Simulation summary

CdS in C2, #5 by HSE06+D3(BJ) → calculated energy gap 1.76 eV; vs experiment: CdS (hexagonal (greenockite)): band gap 2.42 eV (direct)
Cu₂HgPbS₄ in I4̄2m, #121, (001) biaxial strain, ε = +2% by mBEEF → volume per atom 22.6 Å^3/atom
GaInS2 in R3m by r²SCAN → C13 10.65 GPa, C33 13.65 GPa, C44 7.90 GPa, Poisson's ratio (Voigt–Reuss–Hill average) 0.259, polycrystalline longitudinal sound velocity 3.004 km s⁻¹, aggregate shear-wave velocity V_S 1.714 km s⁻¹
Y₃Fe₂In in P4/mmm, #123 by PBEsol → formation enthalpy -0.05 eV/atom
BaCaOsO6 in P3 by HSE06 → calculated energy gap 2.20 eV
Ag2CoSn in P63/mmc by MACE-MPA-0 (machine-learned potential) → G_H 27.36 GPa, VRH-averaged elastic modulus E 74.29 GPa, C11 144.2 GPa, C12 94.40 GPa, C13 54.20 GPa, C33 111.1 GPa
Pt₇Ni in Fm3̄m, #225, (001) biaxial strain, ε = +2% by MACE-MPA-0 (machine-learned potential) → lowest zone-center optical phonon frequency (negative if imaginary) 61.06 cm^-1
TiPt₂SSe₅ in P3m1, #156 by rVV10 (remark: without LO-TO splitting) → highest-frequency Γ mode without LO–TO splitting 300 cm^-1
ZnSc₂SnN₄ in I4̄, #82, in the ZnAl₂SnN₄ lattice by r²SCAN → lowest zone-center optical phonon frequency (negative if imaginary) 143.7 cm^-1, mean electronic dielectric constant ε_∞ 6.124, directionally averaged long-wavelength refractive index 2.475, double refraction (n_e − n_o) -0.014
TiAu₂ in I4/mmm, #139 by TPSS (remark: doubtful: it includes the strain energy of another functional's geometry) → formation enthalpy -0.45 eV/atom
ordered Zr₀.₇₅Hf₀.₂₅Si in Pm, #6 by r²SCAN → density ρ 6.705 g/cm3, mean NN distance 2.595 Å, lattice parameter along the a axis 5.292 Å, cell parameter along the b axis 3.789 Å, cell parameter along the c axis 6.971 Å, angle between the a and c axes of the conventional cell 90.12 deg
Sn₅GeSi₃C in Cm, #8 by r²SCAN → distance from carbon to the closest atom in its first coordination shell 2.219 Å, maximum distance from C to its first-shell neighbors 2.371 Å
Ti4PtS5Se5 in P3m1 by r2SCAN+rVV10 (remark: without LO-TO splitting) → highest-frequency Γ mode without LO–TO splitting 369 cm^-1
HfZrPt₂Ga₄ in Amm2, #38, 4 GPa by PBEsol (remark: without LO-TO splitting) → highest-frequency Γ mode without LO–TO splitting 263 cm^-1
Cd₂GeSiP₄ in I4̄, #82, in the Cd₂GeSiAs₄ lattice by r²SCAN → mean NN distance 2.432 Å, average distance from the P site to its 4 nearest neighbors 2.530 Å
K₂ScCl₅ in P4/mmm, #123 by SCAN+rVV10 (remark: doubtful) → electron effective mass 2.54 m_e
CuHgTlTe₃ in Cm, #8 by vdW-DF-cx → calculated energy gap 0.00 eV
MgBeZnSe₃ in P3m1, #156 by HSE06 → calculated lowest direct band-gap energy E_dir 3.220 eV
CaLaBiTe in R3m, #160 by PET-OMAD-S (machine-learned potential) → G_H 14.21 GPa, VRH-averaged elastic modulus E 37.36 GPa, C11 52.61 GPa, C12 17.03 GPa, C13 30.18 GPa, C33 42.07 GPa
LaYZn₂In₂ in P3̄m1, #164 by PET-OMAD-S (machine-learned potential) → K_0 62 GPa
AgAl₃As₂Se₂ in P4̄m2, #115 by HSE06 → calculated lowest direct band-gap energy E_dir 2.088 eV
InGaAs₂O₈ in Immm, #71 by MACE-MPA-0 (machine-learned potential) → K_0 170 GPa
MoTi₅N₆ in P4/mmm, #123, in the ZrTi₅N₆ lattice by HSE06 → calculated energy gap 0.00 eV
RuRhZnSn in F4̄3m, #216 by HSEsol → calculated energy gap 0.00 eV
NaMnCl3 in R-3, +3% biaxial strain in the (11-20) plane by r²SCAN (remark: without LO-TO splitting) → highest-frequency Γ mode without LO–TO splitting 240 cm^-1
Sr₂Cr₃As₂O₂ in I4̄m2, #119, (001) biaxial strain, ε = -1% by HSE06 → density of states N(E) averaged over approximately E_F ± 0.2 eV 0.259 states/eV per atom, electron spin polarization in an energy window around E_F 29.73 %, maximum spin magnetic moment on a single atom 3.639 μB, E_strain 1.978 meV per atom, average of the two in-plane principal stresses (tension taken as positive) -1.825 GPa; vs experiment: unstrained Sr2Cr3As2O2 (I4/mmm): ordered moment 2.68 μB (for Cr, neutron powder diffraction)
BiO₂ in C2/c, #15, uniaxial [100] strain of -1.6% by r²SCAN → lattice parameter along the a axis 12.22 Å, cell parameter along the b axis 5.189 Å, cell parameter along the c axis 5.622 Å, density ρ 9.412 g/cm3, mean NN distance 2.103 Å, distance from bismuth to the closest atom in its first coordination shell 2.070 Å; vs experiment: BiO2 (C2/c): a = 12.367, b = 5.118, c = 5.567 Å (powder diffraction, on the paper's own axes)
Ca₂Zn₂SeTe₃ in Cm, #8 by PBEsol (remark: doubtful) → static dielectric constant 16.9
YScRuAg in P4mm, #99 by r²SCAN → ρ_0λ within the basal plane 16.67 10⁻¹⁶ Ω m², ρλ along the c-axis 9.075 10⁻¹⁶ Ω m²
LiSnN in P6₃mc, #186, in the LiGeN lattice by DD-r2SCANH → calculated lowest direct band-gap energy E_dir 1.753 eV
Li₂AlInSeS₃ in P1, #1 by PBEsol → volume per atom 21.7 Å^3/atom
IrRe3 in Pm-3m by WC → formation enthalpy -0.10 eV/atom